HISS+SOC gives BiAsTe3 (R3m) a theoretical electronic band gap of 0.20 eV.
r2SCAN+D3(BJ) gives C2N2Se (#64) (P = 4 GPa) a volume of 16.5 A^3/atom. Experiment gives C2N2Se (Pbca) at ambient pressure a volume of 18.94 Å³/atom (200 K, diffraction).
DFT (PBEsol) predicts that NiCo2Fe8Mn (#25) (cell parameters taken from MnFe8Pt2Ni) (remark: doubtful) has an average nearest-neighbor distance of 2.512 angstrom and an avg. NN distance at the Co site (12 neighbors) of 2.554 angstrom.
GW (G0W0 from r2SCAN) predicts that Ga5N2P2As (Imm2) (-1% uniaxial strain along [010]) has a theoretical min. direct gap of 1.354 eV.
PET-OMat-S (machine-learned potential) predicts that NiPd5In4 (C2/m) has a minimum optical phonon frequency ω_min at the Γ point (imaginary modes negative) of 24.18 cm-1.
DFT (r2SCAN) gives ordered Hf0.75Ti0.25O2 (#166) a hole conductivity effective mass (directional harmonic mean) of 0.736 mₑ.
SevenNet-0 (machine-learned potential) gives WCr6Si (#200) a polycrystalline P-wave velocity of 5.880 km s⁻¹, a polycrystalline shear wave velocity of 2.493 km s⁻¹ and a Debye characteristic temperature from elastic data of 361.8 K.
MS-B86bl gives AuRhTa12Sb2 (#25) (+1.6% (001) biaxial strain, out-of-plane dimension fixed) a near-Fermi-level density of states (DOS, window half-width ≈ 0.4 eV) of 0.833 states/eV per atom.
WC predicts that CsCl-type LaIn (Pm-3m) has a c44 of 39.52 GPa, an isotropic Poisson ratio (VRH) of 0.333, a polycrystalline P-wave velocity of 3.404 km s⁻¹, a polycrystalline shear wave velocity of 1.702 km s⁻¹ and a Debye characteristic temperature from elastic data of 183.9 K.
DFT (r2SCAN) gives CaNi2Sb2 (C2/m) a mass per unit volume of 6.593 g/cm3, an average nearest-neighbor distance of 2.632 angstrom, a cell parameter a of 5.991 angstrom, a b-axis lattice constant of 6.381 angstrom, a c-axis lattice parameter of 5.943 angstrom and a ∠(a, c) of the conventional cell of 117.2 °.
hybrid DFT (HSE06) gives ZrAg2Sr2Se4S (#8) a volume of 25.0 A^3/atom.
SCAN gives V3B2 (#127) (-0.8% biaxial strain parallel to (001)) a near-Fermi-level density of states (DOS, window half-width ≈ 0.2 eV) of 0.323 states/eV per atom.
PET-OMAD-S (machine-learned potential) gives BiCdCsBr6 (#149) a volume of 40.5 A^3/atom.
DFT (PBEsol) predicts that NiIn2Co5 (#160) has a formation energy of 0.38 eV per atom.
hybrid DFT (HSE06) gives InPt2 (#194) (cell parameters taken from Ni2In) a theoretical electronic band gap of 0.00 eV.
PET-OMat-S (machine-learned potential) gives Ni2MnTa (#139) a bulk modulus of 154 GPa.
SevenNet-0 (machine-learned potential) predicts that CrMo2HfN4 (#156) has a volume of 10.2 A^3/atom.
DFT (PBEsol) gives CrRh4CuAl2 (P4/mmm) a volume of 13.0 A^3/atom.
SevenNet-l3i5 (machine-learned potential) predicts that Pd2IrTi3Ge2Si (#38) (remark: without LO-TO splitting) has a highest-frequency Γ mode without LO–TO splitting of 357 cm-1.
hybrid DFT (HSE06) gives Sr3MoO6 (P21/c) a theoretical electronic band gap of 3.69 eV.
mBEEF predicts that InAuCoSb (#2) has a near-Fermi-level density of states (DOS, window half-width ≈ 0.4 eV) of 0.528 states/eV per atom.
HSE06+D3(BJ) predicts that C3HClTe3 (P21/c) (at 2 GPa) has an average electron effective mass of 0.74 mₑ.
HSE12s gives Mn2PbMgTe4 (#160) (cell parameters taken from MgHgMn2Te4) a largest local magnetic moment (spin contribution) of 4.723 μB.
SOGGA gives CuMn4Hf5 (#123) ([110] axis strained uniaxially by -1.2%) a net spin moment of 0.20 Bohr magnetons per atom.
DFT (r2SCAN) predicts that ZnIrMg2O6 (#146) has a volume of 10.4 A^3/atom.
DFT (r2SCAN) predicts that 4H-ZnS (#186) ([1-100] axis strained uniaxially by -2%) has a volume of 19.4 A^3/atom. In the lab, unstrained ZnS (4-layer polytype, P63mc) shows a volume of 19.81 Å³/atom (diffraction).
DFT (PBEsol) predicts that Co4WNb5 (#123) (+1.5% axial strain along [001] at fixed cross-section) has a near-Fermi-level density of states (DOS, window half-width ≈ 0.2 eV) of 1.175 states/eV per atom, an elastic strain energy of 3.573 meV/atom and a tension-positive uniaxial stress of 5.016 GPa.
PBEsol+D3(BJ) gives Sr2CdO3 (#12) (remark: doubtful: it includes the strain energy of another functional's geometry) a total-energy difference E − E(ordered Immm) of 4.813 meV/atom.
DFT (r2SCAN) gives InCoMn2N (#123) (+1% biaxial strain parallel to (001)) a net spin moment of 1.41 Bohr magnetons per atom.
MACE-MPA-0 (machine-learned potential) predicts that NiLaO2 (#123) has a volume of 13.3 A^3/atom.
DFT (r2SCAN) gives Cu2Co5Ru (#187) a theoretical electronic band gap of 0.00 eV.
BEEF-vdW gives PdNb5TiTa (#71) (+2.4% axial strain along [100] at fixed cross-section) a near-Fermi-level density of states (DOS, window half-width ≈ 0.2 eV) of 1.431 states/eV per atom, an elastic strain energy of 6.343 meV/atom and a tension-positive uniaxial stress of 4.979 GPa.